DFT results

Crystal	Space group	Case	Method	Remark	Result	experiment
γ-indium monoselenide	R3m	-	PBE+D3(BJ)	-	cell volume per atom 29 Å3/atom	-
monoclinic SnSi3O8	C2	-	r2SCAN meta-GGA	doubtful: it includes the strain energy of another functional's geometry	E_form -2.7 eV/atom	-
skutterudite LaRu4P12	-	-1% biaxial strain in the (001) plane	DFT (PBEsol)	-	D(E) averaged from about 0.4 eV below to about 0.4 eV above EF 0.168 states/eV per atom; strain energy Es 3.514 meV atom⁻¹; mean in-plane stress σ∥ (positive = tensile) -3.615 GPa	-
zinc-blende GaP	F-43m	-	GW (G₀W₀@PBEsol)	-	theoretical bandgap 2.1 eV	band gap 2.25 eV (zincblende, indirect)
rhombohedral strontium cadmium oxide (SrCdO2)	R-3m	-	DFT (PBE)	-	single-crystal elastic constant C33 153.8 GPa; single-crystal elastic constant C44 33.38 GPa; VRH Poisson's ratio 0.355; longitudinal acoustic velocity (polycrystalline average) 4.768 km s⁻¹; isotropic aggregate VS 2.263 km s⁻¹; θD from elastic constants 303.3 K	-
monoclinic Si2GeN4	P21/m	-1% uniaxial strain along [010]	PET-OMAD-S+D3(BJ) (machine-learned potential)	without LO-TO splitting	highest phonon wavenumber at q = 0 (without LO–TO splitting) 1023 cm⁻¹	-
orthorhombic cadmium manganese sulfide (Cd3MnS4)	Amm2	-	DFT (PBEsol)	-	magnetic moment 0.6 Bohr magnetons per atom	-
orthorhombic Ta2W intermetallic	Fmmm	+1.5% uniaxial strain along [100], other dimensions held	DFT-LDA	-	D(E) averaged from about 0.2 eV below to about 0.2 eV above EF 0.880 states/eV per atom; average electron speed at the Fermi level 5.874 10⁵ m/s; strain energy Es 4.487 meV atom⁻¹; σ (uniaxial, tension positive) 5.637 GPa	-
trigonal calcium cadmium arsenide (CaCd2As2)	P-3m1	+1.5% biaxial strain in the (0001) plane	DFT (PBE)	-	cell volume per atom 25 Å3/atom	unstrained CaCd2As2 (P-3m1): volume 23.99 Å³/atom (diffraction)
hexagonal MoCo2 intermetallic	P63/mmc	-	DFT (PBEsol)	without LO-TO splitting	highest phonon wavenumber at q = 0 (without LO–TO splitting) 420 cm⁻¹	-
ω-zirconium	P6/mmm	-	r2SCAN meta-GGA	without LO-TO splitting	highest phonon wavenumber at q = 0 (without LO–TO splitting) 157 cm⁻¹	-
monoclinic SiGe5N8	Pm	+1.5% biaxial strain in the (001) plane, other dimensions held	DFT (PBEsol)	-	average electron effective mass 0.27 m₀	-